{"compound": "face-centered cubic metallic lead", "system": "pressure: 3 GPa", "method": "DFT-LDA", "density of states within about 0.2 eV of the Fermi level [states/eV per atom]": 0.472, "mean Fermi velocity [10⁵ m/s]": 14.78, "Drude plasma energy (mean over directions) [eV]": 9.887, "resistivity times mean free path, ρλ (mean over directions) [10⁻¹⁶ Ω m²]": 7.619, "experimental value": "Pb (Fm-3m) at ambient pressure: plasma energy 7.36 eV (Drude fit by eye to infrared optical constants)"}
{"compound": "cerium tritelluride", "system": "freestanding sheet", "method": "DFT-LDA", "remark": "doubtful", "density of states within about 0.2 eV of the Fermi level [states/eV per atom]": 1.540, "spin polarisation near the Fermi level [%]": 79.24}
{"compound": "CuGaSeTe", "space_group": "I4mm", "method": "PBEsol+D3(BJ)", "density of states within about 0.2 eV of the Fermi level [states/eV per atom]": 0.446, "mean Fermi velocity [10⁵ m/s]": 6.792}
{"compound": "cubic SRO", "method": "r2SCAN meta-GGA", "density of states within about 0.2 eV of the Fermi level [states/eV per atom]": 0.239, "spin polarisation near the Fermi level [%]": -58.78, "largest spin moment on one atom [μB]": 1.635, "experimental value": "SrRuO3 (Pnma): ordered moment 1.4 μB (for Ru, at a low temperature, by neutron diffraction, on a powder)"}
{"compound": "V₂W₃N₅", "space_group": "P6̄m2", "system": "uniaxially strained by -1.2% along [0001]", "method": "DFT (PBE)", "density of states within about 0.2 eV of the Fermi level [states/eV per atom]": 0.387, "energy relative to the unstrained cell [meV/atom]": 3.111, "uniaxial stress, positive in tension [GPa]": -7.958}
{"compound": "cubic lanthanum titanium trioxide", "space_group": "Pm3̄m", "system": "+2.4% (001) biaxial strain, out-of-plane dimension fixed", "method": "r2SCAN+rVV10", "density of states within about 0.2 eV of the Fermi level [states/eV per atom]": 0.432, "energy relative to the unstrained cell [meV/atom]": 17.99, "mean in-plane stress, positive in tension [GPa]": 9.820}
{"compound": "InLiO", "space_group": "P4/mmm", "method": "r2SCAN+rVV10", "density of states within about 0.2 eV of the Fermi level [states/eV per atom]": 0.123}
{"compound": "NbWTe₄", "system": "freestanding sheet", "method": "revPBE", "remark": "doubtful: the average over energy may be far from the value at the Fermi level itself, and can even change the other way", "density of states within about 0.2 eV of the Fermi level [states/eV per atom]": 0.645}
{"compound": "TiNiCu", "space_group": "I4mm", "system": "-1% uniaxial strain along [110]", "method": "DFT (PBE)", "density of states within about 0.2 eV of the Fermi level [states/eV per atom]": 0.460, "mean Fermi velocity [10⁵ m/s]": 3.618}
{"compound": "Ba₂MnVSb₄", "space_group": "I4̄m2", "system": "+3% (001) biaxial strain, out-of-plane dimension fixed", "method": "DFT (PBEsol)", "remark": "not the ground state", "density of states within about 0.2 eV of the Fermi level [states/eV per atom]": 0.656, "spin polarisation near the Fermi level [%]": -12.52, "largest spin moment on one atom [μB]": 3.273, "mean in-plane stress, positive in tension [GPa]": 2.543}
{"compound": "GaSi₃", "space_group": "Fm3̄m", "method": "WC", "remark": "doubtful", "density of states within about 0.2 eV of the Fermi level [states/eV per atom]": 0.485, "mean Fermi velocity [10⁵ m/s]": 12.26}
{"compound": "Ta₃Zr₂N₅", "space_group": "R3̄m", "method": "DFT (PBEsol)", "density of states within about 0.2 eV of the Fermi level [states/eV per atom]": 0.394}
{"compound": "MoReSe₄", "space_group": "P6̄m2", "method": "r2SCAN+rVV10", "density of states within about 0.2 eV of the Fermi level [states/eV per atom]": 0.374, "spin polarisation near the Fermi level [%]": 78.58, "largest spin moment on one atom [μB]": 0.912}
{"compound": "TiMoRu₃Co₃", "space_group": "P4mm", "system": "pressure: 4 GPa", "method": "r2SCAN meta-GGA", "density of states within about 0.2 eV of the Fermi level [states/eV per atom]": 1.067}
{"compound": "Fe2Pt2PdNi", "space_group": "Cm", "system": "+2.4% uniaxial strain along [100]", "method": "DFT (PBEsol)", "density of states within about 0.2 eV of the Fermi level [states/eV per atom]": 0.874, "spin polarisation near the Fermi level [%]": -49.72, "largest spin moment on one atom [μB]": 2.957}
{"compound": "ZrTaSiGe", "space_group": "Pmm2", "system": "+1% biaxial strain in the (010) plane, other dimensions held", "method": "DFT (PBE)", "density of states within about 0.2 eV of the Fermi level [states/eV per atom]": 0.426}
{"compound": "ZnB₄Ge", "space_group": "Pmmm", "system": "pressure: 6 GPa", "method": "DFT (PBEsol)", "density of states within about 0.2 eV of the Fermi level [states/eV per atom]": 0.198}
{"compound": "TaNbWC₃", "space_group": "P3m1", "system": "-1.5% (0001) biaxial strain, out-of-plane dimension fixed", "method": "DFT (PBE)", "density of states within about 0.2 eV of the Fermi level [states/eV per atom]": 0.395, "energy relative to the unstrained cell [meV/atom]": 13.06, "mean in-plane stress, positive in tension [GPa]": -12.33}
{"compound": "dicalcium nitride", "space_group": "R3̄m", "system": "pressure: 4.5 GPa", "method": "DFT (PBE)", "density of states within about 0.2 eV of the Fermi level [states/eV per atom]": 0.330, "mean Fermi velocity [10⁵ m/s]": 4.187, "Drude plasma energy (mean over directions) [eV]": 2.672, "Drude plasma energy (in the basal plane) [eV]": 3.171, "Drude plasma energy (along c) [eV]": 1.146, "resistivity times mean free path, ρλ (mean over directions) [10⁻¹⁶ Ω m²]": 29.19, "experimental value": "Ca2N (R-3m) at ambient pressure: plasma energy 2.78 eV (Drude-Lorentz fit to reflectivity)"}
{"compound": "Zr₂TiPtSi₄", "space_group": "Pm", "method": "SCAN", "density of states within about 0.2 eV of the Fermi level [states/eV per atom]": 0.440}
{"compound": "MnCo₇", "space_group": "P4/mmm", "system": "+2.4% (001) biaxial strain, out-of-plane dimension fixed", "method": "DFT (PBE)", "density of states within about 0.2 eV of the Fermi level [states/eV per atom]": 1.450, "spin polarisation near the Fermi level [%]": -29.05, "largest spin moment on one atom [μB]": 2.485}
{"compound": "Pt₂CdCoO₄", "space_group": "P2/m", "method": "PBE+rVV10L", "remark": "doubtful: the average over energy may be far from the value at the Fermi level itself, and can even change the other way", "density of states within about 0.2 eV of the Fermi level [states/eV per atom]": 0.584}
{"compound": "HfPtTe4", "space_group": "P2/m", "system": "at 4 GPa", "method": "rVV10", "density of states within about 0.2 eV of the Fermi level [states/eV per atom]": 0.389}
{"compound": "HgGaTe₂", "space_group": "R3̄m", "system": "in the InGaTe₂ lattice", "method": "r2SCAN meta-GGA", "remark": "doubtful", "density of states within about 0.2 eV of the Fermi level [states/eV per atom]": 0.211}
{"compound": "tantalum diarsenide", "space_group": "I4/mmm", "method": "WC", "density of states within about 0.2 eV of the Fermi level [states/eV per atom]": 0.441, "mean Fermi velocity [10⁵ m/s]": 9.014}
{"compound": "Nb₂Mo₃", "space_group": "I4/mmm", "method": "r2SCAN meta-GGA", "density of states within about 0.2 eV of the Fermi level [states/eV per atom]": 0.524}
{"compound": "ScTi₂FeO₆", "space_group": "R3", "method": "WC", "density of states within about 0.2 eV of the Fermi level [states/eV per atom]": 0.371, "spin polarisation near the Fermi level [%]": -99.20, "largest spin moment on one atom [μB]": 3.334}
{"compound": "WReTe4", "space_group": "P-6m2", "method": "DFT-LDA", "density of states within about 0.2 eV of the Fermi level [states/eV per atom]": 0.628, "spin polarisation near the Fermi level [%]": 5.78, "largest spin moment on one atom [μB]": 0.155}
{"compound": "InSr2VO6", "space_group": "P4/mmm", "method": "DFT (PBE)", "density of states within about 0.2 eV of the Fermi level [states/eV per atom]": 0.085}
{"compound": "ordered VS₀.₅Se₁.₅", "space_group": "P3m1", "method": "DFT (PBE)", "density of states within about 0.2 eV of the Fermi level [states/eV per atom]": 0.416, "spin polarisation near the Fermi level [%]": -26.83, "largest spin moment on one atom [μB]": 0.782}
{"compound": "PdZn", "space_group": "Pm3̄m", "system": "in the AuZn lattice", "method": "DFT (PBEsol)", "density of states within about 0.2 eV of the Fermi level [states/eV per atom]": 0.452, "mean Fermi velocity [10⁵ m/s]": 6.407, "elastic constant C11 [GPa]": 85.53, "elastic constant C12 [GPa]": 96.34, "elastic constant C44 [GPa]": 55.60}
{"compound": "Sc₂AgTiN₄", "space_group": "P6̄m2", "system": "-1.5% (0001) biaxial strain, out-of-plane dimension fixed", "method": "DFT (PBE)", "density of states within about 0.2 eV of the Fermi level [states/eV per atom]": 0.166, "energy relative to the unstrained cell [meV/atom]": 7.605, "mean in-plane stress, positive in tension [GPa]": -6.213}